With PBE, we obtain for hexagonal CaAgGe (P6̄2m) (+1% (0001) biaxial strain) a volume of 22 Å³/atom. With PBE, we obtain for Li2PbAl (P4/mmm) a volume of 19 Å³/atom. With PBE, we obtain for LiC (Immm) (-1.5% uniaxial strain along [001]) a volume of 12 Å³/atom. Experiment gives unstrained LiC (Immm) a volume of 11.99 Å³/atom (diffraction). Calculations on orthorhombic Zn₂SSe (Pmn2₁) (+1.6% (010) biaxial strain) with PBE+D3(BJ) yield a volume of 21 Å³/atom. Calculations on rocksalt TiC (at 2.5 gigapascals) with r2SCAN yield a volume of 10 Å³/atom. In the lab, TiC (Fm-3m) at ambient pressure shows a volume of 10.13 Å³/atom (diffraction). With GFN1-xTB (tight binding), we obtain for SnGe (F-43m) a volume of 28 Å³/atom. Calculations on orthorhombic In₃Ga₂AlP₆ (C222) with PET-OMAD-S (machine-learned potential) yield a volume of 23 Å³/atom. Calculations on rhombohedral GeZrO₄ (R3̄m) with rSCAN yield a volume of 10 Å³/atom. Measurements on GeZrO4 (I41/a) find a volume of 10.41 Å³/atom (diffraction). Calculations on orthorhombic Ta₃NbC₄ (Cmmm) with PET-OMat-S (machine-learned potential) yield a volume of 11 Å³/atom. With CHGNet 0.3.0 (machine-learned potential), we obtain for DyAl2 (Fd-3m) a volume of 20 Å³/atom. With SevenNet-l3i5 (machine-learned potential), we obtain for rhombohedral AgFeMn₂O₆ (R3) a volume of 11 Å³/atom. With r2SCAN, we obtain for YScInN3 (C2/m) (C2/m order with 71% unlike pairs) a volume of 13 Å³/atom. With PBEsol+D3(BJ), we obtain for Sn2S3Se (P3m1) (-1% biaxial strain in the (0001) plane) a volume of 22 Å³/atom. Calculations on cubic SiC₇ (P4̄3m) (+2.4% (001) biaxial strain) with GFN1-xTB (tight binding) yield a volume of 7 Å³/atom. With vdW-DF-cx, we obtain for Cd5S4Te (R3m) a volume of 27 Å³/atom. With AM05, we obtain for orthorhombic KNa₅S₆ (Amm2) a volume of 24 Å³/atom. Calculations on spinel CdIn₂Se₄ (Fd3̄m) with PBEsol yield a volume of 26 Å³/atom. With PBE, we obtain for rhombohedral CoNiSi₄ (R3̄m) (uniaxial strain ε = +0.75% along [112̄0]) a volume of 13 Å³/atom. With PET-OMat-S (machine-learned potential), we obtain for cubic CsPbBr₃ (+1.5% (111) biaxial strain) a volume of 44 Å³/atom. In the lab, unstrained CsPbBr3 (Pm-3m) shows a volume of 40.45 Å³/atom (diffraction). With SevenNet-0 (machine-learned potential), we obtain for Lu4NiCd (F-43m) a volume of 24 Å³/atom. Calculations on Al4Se3S (P3m1) (+0.8% biaxial strain in the (0001) plane) with PBEsol+D3(BJ) yield a volume of 23 Å³/atom. With PBE, we obtain for RhCu (P-6m2) a volume of 13 Å³/atom. Calculations on tetragonal SiWO₅ (I4mm) (at 20 gigapascals) with PBEsol yield a volume of 13 Å³/atom. With r2SCAN, we obtain for orthorhombic SnSi₇ (Amm2) (-1% (001) biaxial strain) a volume of 21 Å³/atom. With optB88-vdW, we obtain for Nb4AlTe8 (F-43m) (+1.5% biaxial strain in the (111) plane) a volume of 28 Å³/atom. Calculations on tetragonal WO₃ (P4/nmm) with PBE yield a volume of 14 Å³/atom. As measured, it has a volume of 13.83 Å³/atom (diffraction). Calculations on LiPt2S3 (R-3m) with PET-OMAD-S (machine-learned potential) yield a volume of 18 Å³/atom. Calculations on rhombohedral Co₃SeSi₂S (R3m) with PET-OMat-S (machine-learned potential) yield a volume of 13 Å³/atom. With PBE, we obtain for orthorhombic Nb₂CrSi₆ (C222) a volume of 14 Å³/atom. Calculations on tetragonal Sr₂HfTiO₆ (I4/m) with MACE-MPA-0 (machine-learned potential) yield a volume of 13 Å³/atom. Calculations on TaMoC2 (P4/mmm) (-2% uniaxial strain along [110]) with PET-MAD-S 1.6 (machine-learned potential) yield a volume of 11 Å³/atom. Calculations on cubic VN with SevenNet-0 (machine-learned potential) yield a volume of 9 Å³/atom. In the lab, it shows a volume of 8.77 Å³/atom (diffraction).